Calculated properties

- PbHgSSe (space group P4/mmm): SCAN average DOS within approximately ±0.2 eV of the Fermi level 0.254 states/eV per atom, average band velocity magnitude at E$_{F}$ 6.199 10⁵ m/s
- Ga$_{4}$TeSe$_{2}$S (space group P3m1), -4.5% biaxial strain in the (0001) plane: DFT (LDA) (remark: doubtful: the gap is so narrow that the bands may be crossed or inverted) calculated direct band gap 0.512 eV
- zincblende magnesium monosulfide, +1.5% uniaxial strain along [111]: DFT-r2SCAN (remark: without LO-TO splitting) highest optical phonon frequency at Γ 333 cm⁻¹ [experiment: unstrained MgS (Fm-3m): highest zone-centre phonon 240 cm⁻¹ (infrared spectroscopy)]
- Ni$_{4}$SiGe$_{3}$ (space group Pm), -2% uniaxial strain along [010]: PET-OMAD-S (machine-learned potential) cell volume per atom 12.8 A^3/atom
- MoW$_{2}$GeSi$_{5}$ (space group Cm), +2% biaxial strain in the (100) plane: DFT-PBEsol average DOS within approximately ±0.2 eV of the Fermi level 0.117 states/eV per atom, strain energy 17.45 meV atom⁻¹, average in-plane normal stress (+ tensile, − compressive) 9.980 GPa
- Cu$_{3}$Pt (space group C2/m), -1.5% biaxial strain in the (100) plane: MACE-MPA-0 (machine-learned potential) cell volume per atom 12.8 A^3/atom
- Sn$_{2}$ZnCuO$_{6}$ (space group R3): PBEsol+D3(BJ) magnetic moment 0.10 Bohr magnetons per atom
- YAlO$_{3}$ (yttrium monoaluminate) (space group R32), at 8 GPa: DFT-PBEsol wavenumber of the lowest-lying optical phonon at the Brillouin zone centre (negative if imaginary) 118.6 cm⁻¹, average ε$_{∞}$ 3.964, directionally averaged long-wavelength refractive index 1.991, Δn (n$_{e}$ − n$_{o}$) -0.087 [experiment: YAlO3 (Pnma) at ambient pressure: refractive index 1.938 (at 589 nm), size of the birefringence 0.017 (single crystal, at 589 nm); YAlO3 (orthorhombic distorted perovskite (Pbnm), Pnma) at ambient pressure: electronic permittivity 3.625 (single crystal, along b, 300 K, spectroscopic ellipsometry)]